DFT results

crystal	symmetry	system	theory	result	expt.
tin	Pbam, #55	-	GFN1-xTB (tight binding)	average volume per atom 35.8 Å³ per atom	Sn (I41/amd): volume 27.06 Å³/atom (298 K, diffraction)
Sr3ZnN2O	P4/mmm, #123	lattice fixed to that of Ba3ZnN2O	DFT-HSE06	calculated E_g^dir 1.386 eV	-